Simulation summary

* Sr₂LaBiO₆ (#123): vdW-DF2 V/N 18.6 Å³ per atom
* Sc₂CaZrO₆ (#146): rigid-ion Morse (force field) G_VRH 79.98 GPa, Young's modulus (Voigt–Reuss–Hill average) 208.4 GPa, elastic stiffness constant C11 295.8 GPa, elastic stiffness constant C12 141.0 GPa, elastic stiffness constant C13 122.1 GPa, elastic stiffness constant C33 238.0 GPa
* Zr₂TiPdSi₄ (#6), biaxially strained by -2.4% in the (010) plane: DFT-r2SCAN calculated band gap 0.00 eV
* L12 NiAu₃: PET-OMat-S (machine-learned potential) polycrystalline longitudinal sound velocity 3.291 km s⁻¹, transverse sound velocity vt of the polycrystalline aggregate 1.228 km s⁻¹, θD from the mean sound velocity 164.1 K
* In₂GaAlO₆ (#8), biaxially strained by +1% in the (001) plane: DFT-r2SCAN unit-cell edge length a 12.26 Å, cell length b 3.155 Å, lattice parameter c 6.364 Å, mass density 5.949 g/cc, mean NN distance 1.942 Å, d_min(In–first shell) 2.000 Å
* wurtzite GaSb (#186): PET-MAD-S 1.6 (machine-learned potential) (remark: without LO-TO splitting) highest optical phonon frequency at Γ 222 cm-1; vs experimental value: GaSb (zinc blende, F-43m): highest zone-centre phonon 225.6 cm⁻¹ (Raman scattering)
* Al3GaP4 (Cm), +2.4% uniaxial strain along [010]: HSE06@PBE calculated Eg^dir 2.276 eV
* TaNbP2 (Cm): PET-OMAD-S (machine-learned potential) G_VRH 100.4 GPa, Young's modulus (Voigt–Reuss–Hill average) 255.8 GPa, VRH Poisson's ratio 0.274, polycrystalline longitudinal sound velocity 5.991 km s⁻¹, transverse sound velocity vt of the polycrystalline aggregate 3.342 km s⁻¹, θD from the mean sound velocity 444.2 K